Calculated properties

compound, space group, case, measured, method, remark, result
tetragonal Cs2ClBr, P4/mmm, -, -, MACE-MPA-0 (machine-learned potential), -, single-crystal elastic constant C44 3.61 GPa; ν (Hill average) 0.306; aggregate compressional wave velocity V_P 2.375 km/s; transverse elastic wave velocity in the polycrystal 1.256 km/s; Debye temperature from elastic constants 122.6 K
monoclinic Al5PAs4, Cm, -, -, PET-OMat-S+D3(BJ) (machine-learned potential), -, cell volume per atom 22.2 Å³ per atom
monoclinic GaTlCl2Br2, C2/m, -, -, DFT (LDA), -, "calculated direct gap E_g,dir 1.742 eV"
GaYO3, R-3c, -, -, DFT-PBE, -, min. optical phonon freq. at Γ (imag. as negative) -125.6 cm-1
SnGeP2, I-42d, -, -, DFT-PBEsol, -, calculated bandgap energy 0.00 eV
orthorhombic NbCu2KSe4, Ama2, -, -, DFT-PBE, doubtful, effective mass of electrons 1.47 m_e
hexagonal indium, P63/mmc, -, -, DFT-PBE, doubtful, DOS near E_F (about ±0.2 eV) 0.487 states/eV per atom; average band velocity magnitude at E_F 9.491 10⁵ m/s
MnNiV2O6, P-1, -, -, DFT-r2SCAN, -, magnetic moment per atom 0.30 μB/atom
zincblende aluminium phosphide, F-43m, -, -, GFN1-xTB (tight binding), -, cell volume per atom 21.5 Å³ per atom
hexagonal K3Cl2I, P-6m2, -, -, DFT-r2SCAN, -, effective mass of electrons 0.43 m_e
SnPbSe3, -, "ultrathin sheet, +2.4% uniaxial strain in its plane, at right angles to a shortest lattice vector, other dimensions held", -, LDA (VWN), -, DOS near E_F (about ±0.2 eV) 0.383 states/eV per atom
beta-Si3N4, P63/m, -, "formation enthalpy = -828 kJ/mol (powder, 298.15 K, fluorine combustion calorimetry)", DFT-PBE, doubtful: it includes the strain energy of another functional's geometry, formation energy -1.15 eV/atom
trigonal SnHfS2Se2, P3m1, -, -, rVV10, -, cell volume per atom 24.8 Å³ per atom
rutile NiF2, P42/mnm, -, "shear modulus = 45.9 GPa (rutile, 300 K, Hill average from single-crystal elastic constants, ultrasonic pulse), Poisson's ratio = 0.331 (rutile, 300 K, Hill average from single-crystal elastic constants, ultrasonic pulse), longitudinal speed of sound = 6.147 km/s (rutile, 300 K, isotropic Hill average from single-crystal elastic constants, ultrasonic pulse), transverse speed of sound = 3.088 km/s (rutile, 300 K, isotropic Hill average from single-crystal elastic constants, ultrasonic pulse), Debye temperature = 461.9 K (rutile, 300 K, from elastic constants, from Hill average sound velocities at room temperature, ultrasonic pulse)", SevenNet-l3i5 (machine-learned potential), -, Voigt–Reuss–Hill shear modulus 40.04 GPa; VRH-averaged elastic modulus E 107.9 GPa; ν (Hill average) 0.347; aggregate compressional wave velocity V_P 6.066 km/s; transverse elastic wave velocity in the polycrystal 2.932 km/s; Debye temperature from elastic constants 434.8 K
monoclinic Nb3TaN4, C2, -, -, MACE-MPA-0 (machine-learned potential), without LO-TO splitting, top zone-centre optical mode 537 cm-1
Sr8CaEuSi6, I4/m, -, -, PBE+U, -, magnetic moment per atom 0.46 μB/atom
trigonal GaInSb2, P3m1, +1% biaxial strain in the (0001) plane, -, DFT-PBEsol, -, unit cell dimension a 4.487 Å; lattice parameter c 7.303 Å; ρ_calc 5.583 g/cm^3; avg. NN distance r_NN 2.704 Å; minimum distance from In to its nearest neighbors 2.782 Å; longest In bond length in the first coordination shell 2.817 Å
trigonal SnCdCu2O4, P-3m1, at 4 GPa, -, DFT-PBEsol, -, spin polarisation in the vicinity of the Fermi level -32.25 %; maximum site-projected spin moment 0.170 Bohr magnetons
tetragonal WSnTe8, P422, -, -, PET-OMat-S (machine-learned potential), -, cell volume per atom 34.5 Å³ per atom
rhombohedral AlGaIn2Se6, R3, -1% uniaxial strain along [11-20], -, PET-MAD-S 1.6 (machine-learned potential), -, cell volume per atom 23.2 Å³ per atom
cubic BaSiSO6, F-43m, -, -, DFT-PBE, -, calculated bandgap energy 0.00 eV
MgSiNSb, P3m1, -2% uniaxial strain along [0001], -, RPBE, without LO-TO splitting, top zone-centre optical mode 845 cm-1
trigonal GaIn5P6, P3m1, -1.5% uniaxial strain along [0001], -, HSE06@PBE, -, "calculated direct gap E_g,dir 1.150 eV"
trigonal AlGa2N3, P3m1, +1% biaxial strain in the (0001) plane, "AlGa2N3 (alloy, P63mc): band gap = 4.09 eV (film, photoluminescence peak)", HSE06@PBE, -, calculated bandgap energy 3.37 eV
GeSi2O6, C222, +1.5% uniaxial strain along [010], -, DFT-PBE, -, unit cell dimension a 5.189 Å; lattice constant b 9.279 Å; lattice parameter c 5.678 Å; ρ_calc 2.731 g/cm^3; avg. NN distance r_NN 1.648 Å; minimum distance from O to its nearest neighbors 1.630 Å
ZrSnGe4Si2O16, Cm, "-2.4% uniaxial strain along [001], other dimensions held", -, DFT-PBEsol, -, calculated bandgap energy 2.36 eV
rhombohedral NbTi4N5, R-3m, -, -, DFT-r2SCAN, -, ρ_calc 6.024 g/cm^3; avg. NN distance r_NN 2.124 Å; unit cell dimension a 3.013 Å; lattice parameter c 37.27 Å; Ti-site bond length averaged over the 6 nearest neighbours 2.121 Å
orthorhombic IrRuNb2O8, Cmmm, -, -, LAK, -, magnetic moment per atom 0.11 μB/atom
rhombohedral In5Zn, R32, -0.5% biaxial strain in the (0001) plane, -, DFT-r2SCAN, -, strain component in the direction normal to (0001) 0.485 %
CaZrO3, P4mm, on the lattice of PbZrO3, -, DFT-PBE, -, effective mass of electrons 0.66 m_e
trigonal MoTiS3Te, P3m1, on the lattice of ZrMoS3Te, -, r2SCAN+rVV10, -, DOS near E_F (about ±0.2 eV) 0.448 states/eV per atom
monoclinic VMnO3F2, P21/m, -, -, DFT-r2SCAN, -, maximum site-projected spin moment 3.730 Bohr magnetons